First-principles data

FeSi$_4$P$_4$ (P1)
functional: DFT (PBE)
net magnetic moment: 0.00 μB per atom

SbSeOF$_7$ (Cm)
functional: DFT (r2SCAN)
density: 3.66 g/cm³
energy above competing phases: -35 meV/atom
cohesive energy: 3.47 eV/atom

AgHg$_4$O$_4$F (P$\bar{1}$)
functional: r2SCAN+rVV10
density: 10.59 g/cm³
energy above competing phases: 3 meV/atom
cohesive energy: 2.44 eV/atom

NaPH$_2$ (Cmcm)
functional: DFT (r2SCAN)
density: 1.28 g/cm³
cohesive energy: 2.51 eV/atom

LiOH·H$_2$O (Pmn2$_1$)
functional: optB86b-vdW
exfoliation energy: 38.4 meV/Å²

FeSn$_2$F$_6$ (P1)
functional: r2SCAN+U
volume: 16.2 Å³ per atom

NbMn$_6$Ga$_2$Ge$_4$ (P6/mmm)
functional: DFT (r2SCAN)
density: 7.74 g/cm³
energy above competing phases: 73 meV/atom
cohesive energy: 3.79 eV/atom
states at Fermi level: 0.40 per eV per atom

LiCdBO$_3$ (P$\bar{1}$)
functional: DFT (PBE)
formation energy: -1.96 eV per atom

Mg$_2$TeS (I$\bar{4}$2d)
functional: r2SCAN+rVV10
density: 3.16 g/cm³
energy above competing phases: 55 meV/atom
cohesive energy: 3.61 eV/atom

Ba3RuON4 (I4/mcm)
functional: hybrid DFT (HSE06)
calculated least direct gap: 1.79 eV

SrHgCdF$_6$ (P$\bar{6}$)
functional: r2SCAN+rVV10
density: 7.42 g/cm³
energy above competing phases: 30 meV/atom
cohesive energy: 3.83 eV/atom

Mg2CdBi2 (P3m1)
functional: DFT (r2SCAN)
formation energy: -0.20 eV per atom

RbFe$_2$P$_2$ (I4/mmm)
functional: DFT (r2SCAN)
density: 4.16 g/cm³
cohesive energy: 3.85 eV/atom

rock-salt PrN (Fm-3m)
functional: DFT (PBE)
remark: 4f moments left out
net magnetic moment: 0.00 μB per atom

MnCo$_2$Pt (I4/mmm)
functional: DFT (r2SCAN)
largest atomic moment: 3.78 μB
magnetisation: 1.81 T
size of the spin polarisation at Fermi level: 57 %
lead of parallel spins over the best other order: 13 meV per magnetic atom

LaMgBeH$_7$ (P1)
functional: r2SCANh
formation energy: -0.36 eV per atom

Sr$_4$Zn$_2$Sn$_3$N$_8$ (P$\bar{3}$m1)
functional: r2SCAN+rVV10, quasi-harmonic to first order
mean linear thermal expansion at 300 K by r2SCAN: 9.8 10⁻⁶/K
mean linear thermal expansion from 300 to 1000 K by r2SCAN: 11.0 10⁻⁶/K
mean Grüneisen parameter at 300 K by r2SCAN: 1.64

CuCrF6 (P-1)
functional: r2SCAN+U
largest atomic moment: 1.65 μB
magnetisation: 0.37 T

ScAlO$_3$ perovskite
functional: DFT (r2SCAN)
shear modulus: 132 GPa
Young's modulus: 331 GPa
experiment: shear modulus = 140 GPa (perovskite, isotropic aggregate value)

Li$_7$TlBi$_2$Te (I4mm)
functional: DFT (r2SCAN)
net magnetic moment: 0.00 μB per atom

La3Ta2N6 (I4/mmm)
functional: DFT (PBE)
formation energy: -1.40 eV per atom

YSc3Rh (Pbcm)
functional: DFT (PBE)
density: 4.54 g/cm³
energy above competing phases: 29 meV/atom
cohesive energy: 4.85 eV/atom
states at Fermi level: 1.34 per eV per atom

Ca(OH)Cl (P6$_3$mc)
functional: hybrid DFT (HSE06)
calculated band gap: 6.89 eV

Ra$_3$PbO$_5$ (P4/ncc)
functional: DFT (r2SCAN)
net magnetic moment: 0.00 μB per atom

Ac$_2$S$_3$ (P$\bar{3}$m1)
functional: hybrid DFT (HSE06)
calculated band gap: 3.35 eV

β-CaB$_4$O$_7$
functional: hybrid DFT (HSE06)
formation energy: -2.70 eV per atom
experiment: CaB4O7 (P21/c): formation enthalpy = -798.8 kcal/mol (single crystal, 298 K)

FePtO$_3$(OH) (P2$_1$)
functional: r2SCAN+U
largest atomic moment: 3.91 μB
magnetisation: 0.00 T
lead of parallel spins over the best other order: -75.4 meV per magnetic atom

Ag3AsSe3 (R3c)
functional: GW (G0W0 from r2SCAN)
calculated band gap: 1.42 eV

VP2O7 (P21/m)
functional: DFT (PBE)
volume: 10.4 Å³ per atom
experiment: VP2O7 (P21): volume = 12.38 Å³/atom (diffraction)

Mn$_2$Fe$_2$Pt$_4$B (P4/mmm)
functional: DFT (r2SCAN)
formation energy: -0.36 eV per atom

Cs$_2$Ag$_2$SnTe$_4$ (Ibam)
functional: hybrid DFT (HSE06)
calculated band gap: 1.56 eV

Na2FeO3 (Cmc21)
functional: r2SCAN+U
density: 3.02 g/cm³